Compound & Symmetry & Case & Functional & Result & experiment \\
\hline
orthorhombic SiS$_2$ & - & uniaxial [010] strain of -2.25% & r²SCAN+D3(BJ) & a 5.584 Å; lattice constant b 9.364 Å; c 5.518 Å; density 2.123 g/cm^3; avg. NN distance r$_{NN}$ 2.129 Å; shortest S–neighbor distance in the first coordination shell 2.129 Å & SiS2 (Ibam): a = 5.564 Å (structure determination, on the paper's own axes); unstrained SiS2 (Ibam): density 2020 kg/m³, or 2.02 g/cm³ (298 K) \\
BaRhIrSn$_2$ & No. 119 & - & r2SCAN meta-GGA & a 4.488 Å; c 12.01 Å; density 9.201 g/cm^3; avg. NN distance r$_{NN}$ 2.808 Å & - \\
ordered Ga$_{0.2}$Al$_{0.8}$P & No. 82 & - & r2SCAN meta-GGA & a 8.655 Å; c 5.474 Å; density 2.693 g/cm^3; avg. NN distance r$_{NN}$ 2.370 Å; mean interatomic distance between phosphorus and its 4 nearest neighbouring atoms 2.370 Å & - \\
LiNbO3-type ZnGeO$_3$ & No. 161 & - & r2SCAN meta-GGA & a 5.016 Å; c 13.05 Å; density 6.516 g/cm^3; avg. NN distance r$_{NN}$ 1.892 Å; shortest Ge–neighbor distance in the first coordination shell 1.872 Å; longest Ge–neighbour distance in the first coordination sphere 1.950 Å & - \\
Cs2PtCl2Br2 & Pmm2 & -3% biaxial strain in the (001) plane & r2SCAN meta-GGA & a 4.695 Å; lattice constant b 7.367 Å; c 7.759 Å; density 4.280 g/cm^3; avg. NN distance r$_{NN}$ 2.697 Å; shortest Cs–neighbor distance in the first coordination shell 3.470 Å & - \\
Fr$_2$Ga$_2$P$_2$O & No. 12 & - & HSE06 hybrid DFT & a 12.11 Å; lattice constant b 4.018 Å; c 8.713 Å; density 6.001 g/cm^3; avg. NN distance r$_{NN}$ 2.436 Å; β (conventional cell) 120.0 ° & - \\
CdZn$_2$S$_3$ & No. 186 & - & r2SCAN meta-GGA & a 3.906 Å; c 19.45 Å; density 4.386 g/cm^3; avg. NN distance r$_{NN}$ 2.364 Å & - \\
ScCo$_4$Zn & No. 216 & - & r2SCAN meta-GGA & a 6.761 Å; density 7.438 g/cm^3; avg. NN distance r$_{NN}$ 2.527 Å; shortest Zn–neighbor distance in the first coordination shell 2.803 Å; longest Zn–neighbour distance in the first coordination sphere 2.928 Å & - \\
In$_2$Ga$_3$NAs$_4$ & No. 160 & - & r2SCAN meta-GGA & a 3.975 Å; c 48.84 Å; density 5.608 g/cm^3; avg. NN distance r$_{NN}$ 2.343 Å; shortest In–neighbor distance in the first coordination shell 2.362 Å; longest In–neighbour distance in the first coordination sphere 2.651 Å & - \\
ordered AlAs$_{0.5}$Sb$_{0.5}$ & No. 156 & 2 GPa & r2SCAN meta-GGA & a 4.137 Å; c 6.840 Å; density 4.105 g/cm^3; avg. NN distance r$_{NN}$ 2.498 Å; shortest Al–neighbor distance in the first coordination shell 2.450 Å; longest Al–neighbour distance in the first coordination sphere 2.647 Å & - \\
AlBN$_2$ & No. 7 & uniaxial [001] strain of +1.5% & r²SCAN+rVV10 & a 3.115 Å; lattice constant b 5.544 Å; c 4.820 Å; density 3.037 g/cm^3; avg. NN distance r$_{NN}$ 1.571 Å; shortest Al–neighbor distance in the first coordination shell 1.840 Å & - \\
TaPt & No. 63 & (010) biaxial strain, ε = +3% & r2SCAN meta-GGA & a 2.886 Å; lattice constant b 10.12 Å; c 4.709 Å; density 18.16 g/cm^3; avg. NN distance r$_{NN}$ 2.652 Å; shortest Ta–neighbor distance in the first coordination shell 2.652 Å & - \\
MgTi$_3$N & No. 221 & - & r2SCAN meta-GGA & a 4.178 Å; density 4.141 g/cm^3; avg. NN distance r$_{NN}$ 2.262 Å & - \\
MgZnIn$_4$O$_8$ & No. 216 & - & r2SCAN meta-GGA & a 8.935 Å; density 6.303 g/cm^3; avg. NN distance r$_{NN}$ 2.071 Å; shortest O–neighbor distance in the first coordination shell 2.027 Å; longest O–neighbour distance in the first coordination sphere 2.185 Å & - \\
rocksalt SnTe & - & - & DFT (PBEsol) & a 6.271 Å; density 6.634 g/cm^3; avg. NN distance r$_{NN}$ 3.136 Å; shortest Sn–neighbor distance in the first coordination shell 3.136 Å; longest Sn–neighbour distance in the first coordination sphere 3.136 Å & a = 6.313 Å (fcc, 298 K), density 6.51 g/cm³ (NaCl structure) \\
Co2Si & P-62m & - & r2SCAN meta-GGA & a 5.773 Å; c 3.447 Å; density 7.307 g/cm^3; avg. NN distance r$_{NN}$ 2.259 Å & Co2Si (α (orthorhombic), Pnma): density 7.42 g/cm³ \\
InPS$_2$Se$_2$ & No. 5 & - & r2SCAN meta-GGA & a 8.319 Å; lattice constant b 9.285 Å; c 5.817 Å; density 3.772 g/cm^3; avg. NN distance r$_{NN}$ 2.183 Å; β (conventional cell) 133.9 ° & - \\
LiTiIrSn & No. 216 & - & r2SCAN meta-GGA & a 6.275 Å; density 9.832 g/cm^3; avg. NN distance r$_{NN}$ 2.717 Å; mean interatomic distance between tin and its 8 nearest neighbouring atoms 2.717 Å & - \\
GaO & No. 71 & 8 GPa & r2SCAN meta-GGA & a 3.166 Å; lattice constant b 3.947 Å; c 8.052 Å; density 5.658 g/cm^3; avg. NN distance r$_{NN}$ 1.928 Å; shortest O–neighbor distance in the first coordination shell 1.928 Å & - \\
Cu$_2$Ga$_2$Se$_3$S & No. 5 & 2 GPa & HSE06 hybrid DFT & a 12.15 Å; lattice constant b 5.538 Å; c 5.513 Å; density 5.360 g/cm^3; avg. NN distance r$_{NN}$ 2.331 Å; shortest S–neighbor distance in the first coordination shell 2.281 Å & - \\
ZrP$_2$O$_6$F$_2$ & No. 164 & - & r²SCAN+D3(BJ) & a 5.460 Å; density 3.180 g/cm^3; avg. NN distance r$_{NN}$ 1.566 Å; shortest O–neighbor distance in the first coordination shell 1.508 Å; longest O–neighbour distance in the first coordination sphere 1.508 Å & - \\
TiCuB & No. 63 & - & r2SCAN meta-GGA & a 3.252 Å; lattice constant b 13.24 Å; c 3.007 Å; density 6.270 g/cm^3; avg. NN distance r$_{NN}$ 2.116 Å; shortest B–neighbor distance in the first coordination shell 1.752 Å & - \\
K$_2$FeGeTe$_4$ & No. 121 & - & r2SCAN meta-GGA & a 8.593 Å; c 7.121 Å; density 4.529 g/cm^3; avg. NN distance r$_{NN}$ 2.870 Å; mean interatomic distance between potassium and its 10 nearest neighbouring atoms 3.659 Å & - \\
HfVSi$_2$O$_7$ & No. 5 & 3 GPa & HSE06 hybrid DFT & a 6.492 Å; lattice constant b 8.456 Å; c 4.690 Å; density 5.243 g/cm^3; avg. NN distance r$_{NN}$ 1.701 Å; shortest Si–neighbor distance in the first coordination shell 1.597 Å & - \\
HfGeO4 & Cmmm & at 10 GPa & r2SCAN meta-GGA & a 6.398 Å; lattice constant b 6.525 Å; c 3.015 Å; density 8.314 g/cm^3; avg. NN distance r$_{NN}$ 1.906 Å; shortest Ge–neighbor distance in the first coordination shell 1.850 Å & - \\
CuBS2 & I-42d & - & r2SCAN meta-GGA & a 4.988 Å; c 9.034 Å; density 4.092 g/cm^3; avg. NN distance r$_{NN}$ 2.026 Å; mean interatomic distance between boron and its 4 nearest neighbouring atoms 1.948 Å & a = 5.044, c = 8.947 Å (powder X-ray diffraction) \\
fergusonite YTaO$_4$ & No. 15 & uniaxial [100] strain of +3% & HSE06 hybrid DFT & a 7.175 Å; lattice constant b 10.91 Å; c 5.097 Å; density 7.485 g/cm^3; avg. NN distance r$_{NN}$ 1.958 Å; shortest O–neighbor distance in the first coordination shell 1.861 Å & YTaO4 (C2/c): b = 10.922 Å (powder X-ray diffraction, on the paper's own axes); unstrained YTaO4 (phase not stated): density 7.5 g/cm³ (Nb-activated phosphor) \\
ordered In$_{0.4}$Ga$_{0.6}$N & No. 119 & - & HSE06 hybrid DFT & a 3.306 Å; c 23.60 Å; density 6.551 g/cm^3; avg. NN distance r$_{NN}$ 2.017 Å & - \\
SiC & No. 65 & - & r²SCAN+D3(BJ) & a 3.790 Å; lattice constant b 9.627 Å; c 3.141 Å; density 2.324 g/cm^3; avg. NN distance r$_{NN}$ 1.620 Å; shortest C–neighbor distance in the first coordination shell 1.370 Å & SiC (6H, P63mc): density 3.21 g/cm³ (calculated from cell, X-ray) \\
Pb$_3$SnSTe$_3$ & No. 160 & uniaxial [0001] strain of +2% & HSE06 hybrid DFT & a 4.456 Å; c 44.94 Å; density 7.446 g/cm^3; avg. NN distance r$_{NN}$ 3.082 Å; shortest Te–neighbor distance in the first coordination shell 3.090 Å; longest Te–neighbour distance in the first coordination sphere 3.377 Å & - \\
GaSiO$_3$ & No. 162 & - & r2SCAN meta-GGA & a 4.656 Å; c 6.082 Å; density 4.241 g/cm^3; avg. NN distance r$_{NN}$ 1.802 Å; shortest O–neighbor distance in the first coordination shell 1.775 Å; longest O–neighbour distance in the first coordination sphere 1.910 Å & - \\
Na$_2$PdC$_2$ & No. 164 & uniaxial [0001] strain of -1.2% & HSE06 hybrid DFT & a 4.492 Å; c 5.190 Å; density 3.230 g/cm^3; avg. NN distance r$_{NN}$ 1.951 Å; shortest Pd–neighbor distance in the first coordination shell 1.970 Å; longest Pd–neighbour distance in the first coordination sphere 1.970 Å & unstrained Na2PdC2 (P-3m1): a = 4.464 Å (powder diffraction) \\